First-principles data

compound; symmetry; method; atomic volume [Å^3/atom]; experiment
Pb6Te2SeS3; C2/m; PET-OMAD-S (machine-learned potential); 28.6; -
Ta3Co8Al; #12; MACE-MPA-0 (machine-learned potential); 12.4; -
Mg3CdZn4O8; #156; MACE-MPA-0 (machine-learned potential); 12.8; -
MgCd4HgS6; #8; AM05; 25.0; -
Ca2Sn; #194; PET-MAD-S 1.6 (machine-learned potential); 29.9; -
Li3In2; #166; r2SCAN meta-GGA; 18.9; volume 19.18 Å³/atom (diffraction)
CdI2-type MgI2; -; CHGNet 0.3.0+D3(BJ) (machine-learned potential); 33.1; volume 34.18 Å³/atom (150 K, diffraction)
MgCdZn2Ge2O8; Imm2; MACE-MPA-0 (machine-learned potential); 11.6; -
hexagonal TiB2; -; MACE-MPA-0 (machine-learned potential); 8.5; volume 8.59 Å³/atom (diffraction)
zinc-blende CdTe; #216; PET-MAD-S 1.6 (machine-learned potential); 35.2; volume 34.01 Å³/atom (diffraction)
FeSb2; Pnnm; PET-OMat-S (machine-learned potential); 20.4; volume 20.94 Å³/atom (diffraction)
Tl2O; #166; PET-OMat-S+D3(BJ) (machine-learned potential); 23.0; volume 22.51 Å³/atom (diffraction)
Si4GeC2Sn; Pm; r2SCAN meta-GGA; 16.4; -
Cu2InAlO4; P-3m1; MACE-MPA-0 (machine-learned potential); 12.3; -
Ge2Si3; C2/m; PET-OMAD-S (machine-learned potential); 21.0; -
LiYGa4; #187; SevenNet-0 (machine-learned potential); 18.8; volume 18.48 Å³/atom (diffraction)